PET-MAD-S 1.6 (machine-learned potential) run on As1 Ga1 In1 Sb1 (P3m1) finished: cell volume per atom = 28.7 Å³/atom
PBE run on Ag1 Al5 (P2/m) finished: cell volume per atom = 16.7 Å³/atom
PBE+D3(BJ) run on Mo1 Nb1 S4 (P-3m1) (remark: doubtful) finished: near-Fermi-level density of states (DOS, window half-width ≈ 0.4 eV) = 0.349 states/eV per atom
PBE run on Bi1 In1 S2 Te1 (Imm2) finished: cell volume per atom = 39.2 Å³/atom
PBE run on InAlO3 (Pm-3m) finished: lattice parameter a = 3.718 angstrom, density ρ = 6.133 g/cc, nearest-neighbor distance averaged over all atoms = 2.013 angstrom
PBE run on Zr2SbSi3 (C2/m) finished: density ρ = 5.777 g/cc, nearest-neighbor distance averaged over all atoms = 2.619 angstrom, lattice parameter a = 15.00 angstrom, cell length b = 3.862 angstrom, c = 7.710 angstrom, angle between the a and c axes of the conventional cell = 90.84 degrees
WC run on MnGeS2 (C2/m), -1.5% biaxial strain in the (001) plane, other dimensions held (remark: doubtful: the gap is so narrow that the bands may be crossed or inverted) finished: theoretical bandgap = 0.04 eV
PBEsol run on Al1 In1 N6 Sc4 (C2/m), -0.5% uniaxial strain along [010] finished: lattice parameter a = 5.474 angstrom, cell length b = 9.321 angstrom, c = 5.466 angstrom, density ρ = 5.128 g/cc, nearest-neighbor distance averaged over all atoms = 2.158 angstrom, shortest N–X distance (X in the first shell) = 2.072 angstrom
MS2 run on Mn2SbPb (P-6m2) finished: near-Fermi-level density of states (DOS, window half-width ≈ 0.2 eV) = 0.423 states/eV per atom, mean magnitude of the group velocity on the Fermi surface = 6.082 10⁵ m/s, spin polarization around the Fermi energy = 2.27 %, largest local magnetic moment (spin contribution) = 3.528 μ_B
LDA run on akimotoite (magnesium metasilicate) finished: B0 = 215 GPa [experimental value: bulk modulus = 208 GPa (Brillouin scattering)]
TPSS run on pyrite-type germanium(IV) oxide, at 3 GPa finished: theoretical minimum direct band gap = 1.477 eV [experimental value: GeO2 (rutile, P42/mnm) at ambient pressure: band gap = 4.68 eV (10 K, optical absorption)]
PBEsol+D3(BJ) run on In8 S1 Se6 Te1 (R3m), -3% biaxial strain in the (0001) plane, other dimensions held finished: conduction-band effective mass = 0.09 m0